Calculated properties

Within r²SCAN+U, MgCo2O3 (Cmcm) is found to have an average volume per atom of 9.5 A^3/atom. Within r²SCAN+rVV10, LaHfTaO6 (P21/c) is found to have an average volume per atom of 13.3 A^3/atom. Within r2SCAN, monoclinic cobalt silicide CoSi (#14) is found to have an average volume per atom of 10.5 A^3/atom. Within r²SCAN+rVV10, monoclinic YAu₄P₂F (#6) is found to have an average volume per atom of 18.0 A^3/atom. LiCoBr2F (C2/m) was studied in r²SCAN+U, where its average volume per atom equals 19.6 A^3/atom. AgCuPdO2 (P2) was studied in r2SCAN, where its average volume per atom equals 12.7 A^3/atom. Within r2SCAN, monoclinic calcium lanthanum nitride Ca₃La₂N₄ (#8) is found to have an average volume per atom of 19.3 A^3/atom. cubic Ti-Mo-Fe compound TiMoFe₄ (#216) was studied in r2SCAN, where its average volume per atom equals 13.1 A^3/atom. Within r2SCAN, orthorhombic tungsten manganese boride WMn₂B₂ (#65) is found to have an average volume per atom of 9.8 A^3/atom. Within r2SCAN, triclinic Na₂GaBO₄ (#2) is found to have an average volume per atom of 10.3 A^3/atom. monoclinic iron boride FeB₃ (#11) was studied in PBEsol, where its average volume per atom equals 7.1 A^3/atom. Within r²SCAN+U, triclinic SrFeSi₂O₆ (#2) is found to have an average volume per atom of 13.6 A^3/atom. tetragonal molybdenum phosphide Mo₅P₃ (#140) was studied in r²SCAN+rVV10, where its average volume per atom equals 13.8 A^3/atom. monoclinic InGe₃N₅ (#9) was studied in r2SCAN, where its average volume per atom equals 13.3 A^3/atom. orthorhombic rubidium scandium chloride RbScCl₃ (#62) was studied in HSEsol, where its average volume per atom equals 26.5 A^3/atom. Within r2SCAN, tetragonal strontium niobium oxide Sr₂Nb₂O₅ (#139) is found to have an average volume per atom of 14.2 A^3/atom. orthorhombic NbSeF₂ (#74) was studied in r²SCAN+rVV10, where its average volume per atom equals 19.3 A^3/atom. Within r²SCAN+rVV10, tetragonal yttrium copper arsenide Y₂Cu₃As₄ (#139) is found to have an average volume per atom of 18.7 A^3/atom. Within r²SCAN+U, hexagonal rubidium vanadium fluoride RbVF₃ (#185) is found to have an average volume per atom of 16.9 A^3/atom. In the lab, RbVF3 (Pm-3m) shows a volume of 14.63 Å³/atom (diffraction). monoclinic copper magnesium indium sulfide Cu₂MgIn₂S₅ (#8) was studied in r2SCAN, where its average volume per atom equals 21.5 A^3/atom. Within r2SCAN, hexagonal barium hafnium telluride BaHfTe₂ (#194) is found to have an average volume per atom of 31.6 A^3/atom. TiTaO4 (Pmma) was studied in r²SCAN+U, where its average volume per atom equals 12.6 A^3/atom. rhombohedral titanium manganese aluminum silicide Ti₃Mn₆Al₂Si₂ (#166) was studied in PBEsol, where its average volume per atom equals 12.1 A^3/atom. Within r2SCAN, cubic Nb (#223) (NM calculation) is found to have an average volume per atom of 18.5 A^3/atom. Measurements on Nb (Im-3m) find a volume of 17.98 Å³/atom (diffraction).